Mo<sub>2</sub>IrNiSi<sub>2</sub> [F-43m], at 4 gigapascals; TM; density of states within about 0.4 eV of the Fermi level 0.931 states/eV per atom
NaAgCdSeS [P3m1], +1.5% uniaxial strain along [1-100]; DFT-r2SCAN; energy relative to the unstrained cell 0.736 meV/atom; uniaxial stress, positive in tension 0.750 GPa
C3H5I5NNb [Pna21]; r2SCAN+D3(BJ); density 3.615 g/cm³; mean distance to the nearest neighbour 1.720 Å; lattice constant a 15.06 Å; lattice constant b 10.40 Å; lattice constant c 9.174 Å; mean distance from the I site to its first shell of neighbours 2.720 Å
USeAs [P4/nmm]; mBEEF; density of states within about 0.2 eV of the Fermi level 0.801 states/eV per atom; spin polarisation near the Fermi level 84.03 %; largest spin moment on one atom 2.539 μB; vs experimental value: ordered moment = 1.5 μB (ZrSiS type, for U)
HfTiIr<sub>2</sub>Co<sub>2</sub>Ga<sub>2</sub> [P-4m2]; DFT-r2SCAN; magnetic moment 0.25 μB per atom
FeGa2S4 [P-3m1], spins alternating (10-10) planes; r2SCAN+rVV10; volume 19.9 Å³ per atom; vs experimental value: FeGa2S4 (P-3m1): volume = 19.91 Å³/atom (diffraction)
KBa<sub>2</sub>BiO<sub>5</sub> [Immm], (010) plane strained biaxially by -1.5%, remaining dimensions unchanged; DFT-HSE06; computed band gap 3.28 eV
BaLaTi<sub>2</sub>O<sub>6</sub> [P4/mmm]; WC (remark: doubtful: it includes the strain energy of another functional's geometry); formation energy -3.31 eV per atom
TiNb3Co7Cu [R3m]; MACE-MPA-0 (machine-learned potential); shear modulus (Hill average) 68.67 GPa; Young's modulus (Hill average) 185.7 GPa; elastic constant C11 318.2 GPa; elastic constant C12 168.6 GPa; elastic constant C13 151.9 GPa; elastic constant C33 300.6 GPa
CuPdCo<sub>2</sub>O<sub>4</sub> [P2/m]; SevenNet-l3i5 (machine-learned potential); volume 11.4 Å³ per atom
Li4Sr4As3P [Pm], at 1 GPa; BEEF-vdW; electron effective mass 0.50 electron masses
Gd3MgCd12 [P-6m2]; PET-OMat-S (machine-learned potential); volume 24.1 Å³ per atom
ZnSb2Te [R3m]; PBEsol+D3 (remark: without LO-TO splitting); highest zone-center phonon 211 cm⁻¹
Co3Pd [P-6m2], on the lattice of Co3Ni; DFT-r2SCAN; computed band gap 0.00 eV
GaAl<sub>3</sub>P<sub>3</sub>Sb [R3m]; DFT (LDA) (remark: without LO-TO splitting); highest zone-center phonon 419 cm⁻¹
Sc<sub>5</sub>Co<sub>4</sub>Sb [P4/mmm]; mBEEF (remark: doubtful: it includes the strain energy of another functional's geometry); formation energy -0.43 eV per atom
chalcopyrite AgInTe<sub>2</sub>, at 2 gigapascals; DFT-HSE06; change in volume -4.448 %
Ni<sub>5</sub>Au<sub>2</sub>Sn [I4/mmm]; DFT-PBEsol; bulk modulus 194 GPa
Bi<sub>2</sub>O<sub>3</sub> [P-42<sub>1</sub>c], (001) in-plane biaxial strain of -0.5%; DFT-r2SCAN; strain normal to the (001) plane 0.213 %
YSc<sub>2</sub>Al<sub>2</sub>N<sub>5</sub> [R3m]; DFT-PBEsol; formation energy -1.62 eV per atom
BaSrRu<sub>2</sub>O<sub>6</sub> [P6<sub>3</sub>/mmc]; DFT-r2SCAN; lattice constant a 5.678 Å; lattice constant c 9.375 Å; density 6.636 g/cm³; mean distance to the nearest neighbour 2.155 Å; shortest distance from O to its first shell of neighbours 1.978 Å; longest distance from O to its first shell of neighbours 1.994 Å
KTlInTiCl<sub>6</sub> [R3]; DFT-r2SCAN; largest spin moment on one atom 0.875 μB
Zr<sub>2</sub>Ni<sub>3</sub>Si<sub>4</sub> [P-3m1]; MACE-MPA-0 (machine-learned potential); formation energy -0.40 eV per atom
Ir<sub>3</sub>Al [I4/mcm], (001) plane strained biaxially by +2%, remaining dimensions unchanged; SG4; computed band gap 0.00 eV
InAu2Ce [No. 225]; DFT (LDA); magnetic moment 0.10 μB per atom
Cu<sub>2</sub>SnSiCl<sub>12</sub> [P-1]; DFT-HSE06; largest spin moment on one atom 0.598 μB
Pb<sub>2</sub>Zr<sub>3</sub>O<sub>8</sub> [C2/m], (010) in-plane biaxial strain of +1%; DFT-r2SCAN; energy relative to the unstrained cell 0.996 meV/atom; mean in-plane stress, positive in tension 1.226 GPa
PuIn<sub>3</sub> [P4/mmm]; DFT-PBEsol (remark: not the ground state); formation energy -0.33 eV per atom
SNF<sub>3</sub> [Pnma], at 2 gigapascals; DFT-r2SCAN; hole mass (harmonic mean over directions) 2.649 m_e
HfZrTaS<sub>6</sub>, two-dimensional structure, isotropic in-plane strain of +1.2%; r2SCAN+rVV10 (remark: doubtful); work function 5.26 eV
YAlGeO5 [Pbam], +4.5% biaxial strain in the (010) plane; vdW-DF2; computed smallest direct gap 3.764 eV
Ti [Cccm]; r2SCAN+SOC; density of states within about 0.2 eV of the Fermi level 1.942 states/eV per atom